DFT results

- Zr3Ni2Ga (P4/mmm, #123): PBEsol+DMFT max. long-lived d moment (PM state) 0.092 μB, largest instantaneous d-shell magnetic moment 1.039 μB, quasi-particle mass in units of the bare band mass 1.125
- Ti2CAs (R-3m): r2SCAN density of states within about 0.2 eV of the Fermi energy 0.578 states/eV per atom, mean Fermi speed 3.626 10⁵ m/s, directionally averaged bare plasma frequency 4.139 eV, in-plane Drude plasma frequency 4.942 eV, directionally averaged resistivity–mean free path product 11.76 10⁻¹⁶ Ω m², ρλ figure of merit for basal-plane transport 8.288 10⁻¹⁶ Ω m²
- Cd6S5Se (R3m): PET-OMAD-S (machine-learned potential) lowest zone-centre optic mode frequency (negative when imaginary) 22.57 cm-1, average lattice thermal conductivity at room temperature 6.906 W m⁻¹ K⁻¹, phonon thermal conductivity κ_ph in the plane normal to c at room temperature 6.977 W m⁻¹ K⁻¹, phonon thermal conductivity along the c-axis at room temperature 6.764 W m⁻¹ K⁻¹, average lattice thermal conductivity of the isotopically pure crystal at room temperature 7.135 W m⁻¹ K⁻¹
- CaSnBr4 (C2/m, #12): r²SCAN+rVV10 ΔE_f -1.75 eV per atom
- AuPd (P-6m2, #187): TM cell volume per atom 15.9 Å³/atom
- YRh2B2 (Fddd): LAK calculated band gap 0.00 eV
- delafossite AgAlO2 (R-3m, #166): HSE06 calculated band gap 2.87 eV [expt.: band gap = 3.2 eV (3-layer polytype, powder, diffuse reflectance)]
- 10H-SiC (P3m1, #156): PET-OMat-S (machine-learned potential) cell volume per atom 10.5 Å³/atom [expt.: volume = 10.34 Å³/atom (diffraction)]
- AlB2-type HfB2 (P6/mmm), +2.25% biaxial strain in the (10-10) plane: PBEsol density of states within about 0.2 eV of the Fermi energy 0.097 states/eV per atom, E_strained − E_unstrained 18.82 meV/atom, mean in-plane normal stress in the tension-positive convention 13.34 GPa
- Cu2ZnSnS4 (I-4, #82), uniaxial [001] strain of +1%: SevenNet-l3i5 (machine-learned potential) E_strained − E_unstrained 0.249 meV/atom, uniaxial tensile stress (negative in compression) 0.393 GPa
- ZrVGe (P4/nmm, #129): optPBE-vdW cell volume per atom 17.1 Å³/atom
- Zr2NiSi2 (Immm): MACE-MPA-0 (machine-learned potential) lowest zone-centre optic mode frequency (negative when imaginary) 114.9 cm-1